DFT (PBE) predicts that GeS in R3m (+0.75% biaxial strain in the (0001) plane) has a calculated smallest direct gap of 0.562 eV. In experiments on unstrained GeS (Pnma), the smallest direct gap is 1.7 eV (single crystal, 20 K, photoreflectance).

HSEsol predicts that Cd7SeSTe5 in Cm has a calculated smallest direct gap of 1.167 eV.

hybrid DFT (HSE06) predicts that Sr2ZrTiO6 in Fm-3m has a calculated smallest direct gap of 3.907 eV.

DFT (r2SCAN) predicts that Li2TaNbO6 in R3 (at 3 GPa) has a calculated smallest direct gap of 4.073 eV.